Simulation summary

crystal & symmetry & case & functional & remark & result & lab value \\
\hline
cubic Cs$_2$CuF$_6$Rh & Fm$\bar{3}$m, #225 & - & hybrid DFT (HSE06) & doubtful: two programs disagree under PBEsol & extinction coefficient κ (λ = 589 nm) 0.000; refractive index at 193 nm 1.780; extinction coefficient κ (λ = 193 nm) 0.008 & - \\
tetragonal Co$_2$Fe$_5$Ni & I4/mmm, #139 & - & SOGGA11 & - & mean density of states in a window of roughly ±0.4 eV centred on E$_F$ 1.084 states/eV per atom; spin polarisation near the Fermi level -46.54 %; max. atomic spin moment m$_s$ 2.549 μ_B & - \\
KCN & Pmmn & - & DFT (r2SCAN) & - & heat of formation -0.41 eV atom⁻¹ & KCN (Fm-3m): formation enthalpy = -113 kJ/mol (298 K) \\
Ga2S2Se & R-3m & - & DFT (LDA) & - & atomic volume 18.9 Å³/atom & - \\
Ti2TaC & P63/mmc & at 15 GPa & DFT (r2SCAN) & - & atomic volume 13.3 Å³/atom & - \\
Ruddlesden–Popper Sr3Ti2O7 & I4/mmm & - & DFT-PBEsol & - & atomic volume 12.8 Å³/atom & volume = 12.92 Å³/atom (diffraction) \\
orthorhombic GePdSiY & Cmcm, #63 & - & MS0 & - & mean density of states in a window of roughly ±0.2 eV centred on E$_F$ 0.286 states/eV per atom & - \\
cubic GaPd$_3$ & Pm$\bar{3}$m, #221 & - & WC & - & bulk modulus B 191 GPa & - \\